Simulation summary

crystal, symmetry, theory, mean atomic volume [Å³ per atom], expt.
rock-salt yttrium phosphide, #225, AM05, 22, volume 22.69 Å³/atom (diffraction)